Benchmark for Sr2SiS4 (P21/m)

Density: lab: 3.23 g/cm³ (monoclinic, X-ray density); 3.18 g/cm³ (monoclinic, direct density measurement) | calculated: r2SCAN+rVV10 3.26 g/cm³; hybrid DFT (HSE06) 3.183 g/cm³; DFT (r2SCAN) 3.19 g/cm³; r2SCANh 3.2 g/cm³
Band gap: lab: 4.35 eV (monoclinic P21/m, powder, diffuse reflectance) | calculated: G0W0 with spin-orbit coupling 4.88 eV; optB88-vdW 2.89 eV; GW (G0W0 from r2SCAN) 4.83 eV; GLLB-SC 5.40 eV; DFT (PBEsol) 2.75 eV; hybrid DFT (HSE06) 3.96 eV; an optimally tuned hybrid with spin-orbit coupling 4.86 eV; DSH 4.81 eV; MS-B86bl 3.47 eV; DD-RSH-CAM with spin-orbit coupling 4.74 eV; DFT (r2SCAN) 3.40 eV; MVS 3.64 eV; DD-RSH-CAM 4.79 eV; WC 2.85 eV